First-principles data

- YMnNi4 (space group F-43m): DFT-r2SCAN bulk modulus 147 GPa
- ZrTaNi2 (space group Amm2, no. 38): DFT-r2SCAN bulk modulus 181 GPa
- YFe2B2 (space group I4/mmm): DFT-r2SCAN bulk modulus 142 GPa
- CsCl-type CaPd (space group Pm-3m, no. 221): DFT-r2SCAN bulk modulus 61 GPa
- Ti2Fe2RhPtAl2 (space group P-4m2, no. 115): DFT-r2SCAN bulk modulus 176 GPa
- Ba11Cd6Sb12 (space group C2/m, no. 12): r2SCAN+rVV10 bulk modulus 35 GPa
- Ta2V3Mn (space group P63/mmc, no. 194): DFT-r2SCAN bulk modulus 228 GPa
- LaAgAuIn (space group F-43m): DFT-r2SCAN bulk modulus 79 GPa
- MgCuAgZn (space group F-43m, no. 216): DFT-r2SCAN bulk modulus 94 GPa
- LiHoSn (space group P63mc, no. 186): DFT-r2SCAN bulk modulus 58 GPa
- NiPt4Al (space group Cmmm, no. 65): DFT-r2SCAN bulk modulus 239 GPa
- La3Fe2Sn4 (space group C2/m): DFT-r2SCAN bulk modulus 64 GPa
- SOCl2 (space group P21/c, no. 14): r2SCAN+rVV10 bulk modulus 10 GPa
- YMgPt4Ga2 (space group R-3m): DFT-r2SCAN bulk modulus 139 GPa
- FeSi (space group P21/c): DFT-r2SCAN bulk modulus 192 GPa; vs expt.: FeSi (P213): bulk modulus = 168.9 GPa (ultrasonic interferometry with synchrotron X-rays)
- Ba4Zn3Si (space group Pmm2, no. 25): DFT-r2SCAN bulk modulus 24 GPa